With r²SCAN+rVV10, we obtain for B2 IrAl (space group Pm-3m) a mean atomic volume of 13.4 Å³ per atom.

With rev-vdW-DF2, we obtain for LaPtTe (space group P$\bar{6}$m2, No. 187) a calculated E$_{gap}$ of 0.00 eV.

Calculations on Ca$_3$W$_2$N$_6$ (space group I4/mmm, No. 139) (-3.6% biaxial strain in the (001) plane) with PET-MAD-S 1.6 (machine-learned potential) (remark: without LO-TO splitting) yield a maximum zone-center phonon frequency (no LO-TO splitting) of 868 1/cm.

Calculations on Pd$_3$Cu$_2$Ag (space group P$\bar{3}$m1, No. 164) with PBEsol yield a N(E) within ~0.4 eV of E$_F$ of 1.079 states/eV per atom, an isotropic shear modulus μ (Hill approximation) of 41.14 GPa, an E$_{Hill}$ of 114.3 GPa, a highest Γ-point phonon frequency of the simulation cell of 237.1 1/cm, a mixing enthalpy with respect to Pm$\bar{3}$m PdCu and Pm$\bar{3}$m PdAg of 35.78 meV per atom and a Voigt-Reuss-Hill Poisson ratio ν$_{VRH}$ of 0.389.

With PBEsol, we obtain for CsKRbBiF$_6$ (space group R3, No. 146) a mean atomic volume of 21.5 Å³ per atom.

With RPA@r²SCAN, we obtain for Sc2PdAg (space group P4/mmm) a formation enthalpy of -0.58 eV/atom.

With PBEsol, we obtain for CaCdHf$_2$O$_6$ (space group Imm2, No. 44) a static dielectric constant ε$_0$ of 36.1.

Calculations on BaAsF (space group Cmcm) (-1% biaxial strain in the (001) plane) with PBEsol yield a calculated E$_{gap}$ of 0.00 eV.

Calculations on ordered Mg$_{0.5}$Hg$_{0.5}$Te (space group P$\bar{4}$m2, No. 115) (+1% biaxial strain in the (001) plane) with BLYP yield a strain energy per atom of 0.703 meV per atom and a mean biaxial stress (tension positive) of 0.342 GPa.

Calculations on AcLuTe$_3$ (space group Cmcm, No. 63) with r²SCAN+rVV10 yield a mean atomic volume of 34.0 Å³ per atom.

Calculations on MgVI4 (space group R-3m) with PBEsol+SOC yield a largest single-site spin moment (m$_{max}$) of 2.644 μB and a largest single-atom μ$_{orb}$ (magnitude) of 0.026 μB.

Calculations on SrLaAu2Sn2 (space group C2/m) with r2SCAN (remark: doubtful: it relaxed to a cell whose proportions differ from the given one's by over 8%) yield a N(E) within ~0.4 eV of E$_F$ of 0.595 states/eV per atom and a highest Γ-point phonon frequency of the simulation cell of 173.5 1/cm.

With HSE06+D3(BJ), we obtain for Hf2GeS4Se2 (space group Cm) a mean atomic volume of 22.0 Å³ per atom.

Calculations on ordered In$_{0.25}$Ga$_{0.75}$P$_{0.75}$As$_{0.25}$ (space group R3m, No. 160) with MS0 yield a mean atomic volume of 22.3 Å³ per atom.

Calculations on TaNi$_2$Si$_2$ (space group I4/mmm, No. 139) (at 10 GPa) with r²SCAN-L yield a mean atomic volume of 12.2 Å³ per atom.

With HSE06, we obtain for BeCu$_2$SnSeS$_3$ (space group P1, No. 1) (at 20 GPa) a mean atomic volume of 16.1 Å³ per atom.

With HSE06+D3(BJ), we obtain for PtPdSe$_4$ (space group C2/m, No. 12) (-1.5% biaxial strain in the (100) plane) a mean atomic volume of 18.6 Å³ per atom.

With MS-PBEl, we obtain for GaAg3 (space group P-6m2) a mean atomic volume of 16.9 Å³ per atom.

With rVV10, we obtain for Mo$_2$ReSSe$_5$ (space group Cm, No. 8) (-0.8% biaxial strain in the (001) plane) a lowest zone-centre optic mode frequency (negative when imaginary) of 57.16 1/cm.

With LDA (VWN), we obtain for Sr$_2$Zn (space group I4/mcm, No. 140) a calculated E$_{gap}$ of 0.00 eV.

Calculations on AgSrAs (space group P4/nmm, No. 129) with SOGGA yield a mean atomic volume of 23.4 Å³ per atom. Measurements on AgSrAs (P63/mmc) find a volume of 24.55 Å³/atom (diffraction).

With r2SCAN, we obtain for La$_2$AgAuIn$_2$Ga$_4$ (space group C2, No. 5) (+1.6% biaxial strain in the (001) plane, other dimensions held) (remark: without LO-TO splitting) a maximum zone-center phonon frequency (no LO-TO splitting) of 208 1/cm.

Calculations on MgCdIn4O8 (space group F-43m) with PBEsol+D3(BJ) yield a formation enthalpy of -1.78 eV/atom.

With HSE06, we obtain for ordered Ba$_{0.5}$Sr$_{0.5}$LaAu$_2$Sn$_2$ (space group C2/m, No. 12) a N(E) within ~0.4 eV of E$_F$ of 0.356 states/eV per atom.

Calculations on Ta$_4$Cr$_3$ (space group P6/mmm, No. 191) (+3.6% uniaxial strain along [0001]) with HSE06 (remark: without LO-TO splitting) yield a maximum zone-center phonon frequency (no LO-TO splitting) of 322 1/cm.

Calculations on BeCaSSe (space group P3m1) with PBEsol yield a m$_h$* (harmonic average over directions) of 1.109 m₀.

Calculations on AuCuIn$_2$Te$_4$ (space group I$\bar{4}$2m, No. 121) with WC yield a B$_0$ of 51 GPa.

Calculations on BaSrAl4 (space group F-43m) with AM05 yield a calculated E$_{gap}$ of 0.00 eV.

Calculations on SrAlGaTe4 (space group I222) with r2SCAN (remark: doubtful) yield a m$_h$* (harmonic average over directions) of 0.327 m₀.

Calculations on ordered Cd$_{0.2}$Hg$_{0.6}$Zn$_{0.2}$Te (space group R3m, No. 160) with SCAN+rVV10 (remark: doubtful: the cell isn't fully relaxed) yield a formation enthalpy of -0.25 eV/atom.

Calculations on 27R-SiC (-1% uniaxial strain along [0001]) with PBEsol yield a strain energy per atom of 1.742 meV per atom and a uniaxial stress (+ tensile, − compressive) of -5.420 GPa.

Calculations on Hf$_2$N$_2$S (space group Immm, No. 71) (-1.2% uniaxial strain along [010]) with sX-LDA yield a calculated E$_{gap}$ of 2.72 eV.